Calculated properties

[HISS] Bi₂In₂STe₅ (R3m, no. 160): theoretical smallest direct gap = 1.278 eV
[r2SCAN] Ba3STe2 (P-3m1): volume = 40.1 Å³/atom
[DD-RSH-CAM] Ba₂O₆SeSr (Fm3̄m, no. 225): theoretical smallest direct gap = 6.337 eV
[PBEsol] Ba2SrW2O9 (R-3m), +1.12% shear strain between [1-100] and [0001]: mean electronic relative permittivity = 4.937, long-wavelength refractive index (mean over directions) = 2.222
[PBEsol] Ba₃CdMg₃Pd₃Zn₂ (Cm, no. 8): formation energy = -0.40 eV/atom
[r2SCAN+D4] AgAl₄Au₄Sr₂Zn (C2/m, no. 12), at a pressure of 0.5 GPa: density of states within about 0.4 eV of the Fermi level = 0.300 states/eV per atom
[HSE06] ClCsO₆Ti (P312, no. 149), +1.2% isotropic strain within the (0001) plane: theoretical smallest direct gap = 2.900 eV
[HSE06] modified spinel dimagnesium silicate: lattice constant a = 5.698 Å, lattice constant b = 11.43 Å, lattice constant c = 8.258 Å, density = 3.474 g/cm³, mean distance to the nearest neighbour = 1.779 Å [observed: a = 5.698, b = 11.438, c = 8.257 Å (diffraction, on the paper's own axes), density = 3.474 g/cm³ (wadsleyite (beta), anhydrous)]